{"compound": "BaZnBr4", "space_group": "P212121", "method": "r2SCAN+rVV10", "density [g/cm³]": 4.34, "energy above competing phases [meV/atom]": 15, "cohesive energy [eV/atom]": 3.41}
{"compound": "RhLaSb(101) surface", "space_group": "Pnma, #62", "method": "r2SCAN", "surface energy [J/m2]": 0.84}
{"compound": "AgYSe2", "space_group": "Pnma, #62", "method": "HSE06", "calculated band gap [eV]": 2.75}
{"compound": "Na2MgC2O6", "space_group": "R-3, #148", "method": "HSE06+D3", "volume [Å³/atom]": 10.1, "measured": "volume = 10.54 Å³/atom (diffraction)"}
{"compound": "PdS6Cl2", "space_group": "P2_1/c, #14", "method": "an optimally tuned hybrid with spin-orbit coupling", "calculated band gap [eV]": 3.97}
{"compound": "BiTlSb2O8", "space_group": "C2, #5", "method": "r2SCAN+rVV10", "density [g/cm³]": 8.18, "energy above competing phases [meV/atom]": 78, "cohesive energy [eV/atom]": 4.15}
{"compound": "monoclinic Co2NiSe4", "method": "r2SCAN", "magnetic moment [μB/atom]": 0.00}
{"compound": "knock-on displacement of Tl in InP at a strain of −1%", "method": "PBEsol Born-Oppenheimer dynamics with relativistic knock-on kinematics", "least electron energy that displaces [keV]": 506}
{"compound": "PtNiGe(112) surface", "space_group": "Pnma, #62", "system": "no spin", "method": "r2SCAN", "surface energy [J/m2]": 1.39}
{"compound": "ZnCl2", "space_group": "P-3m1", "method": "G0W0 from r2SCAN", "calculated band gap by G0W0 [eV]": 6.83}
{"compound": "calcite-type gallium borate", "space_group": "R-3c, #167", "method": "r2SCAN", "shear modulus [GPa]": 117, "Young's modulus [GPa]": 297}
{"compound": "Mo2KP2(001) surface", "space_group": "I4/mmm, #139", "method": "PBE", "work function [eV]": 1.72}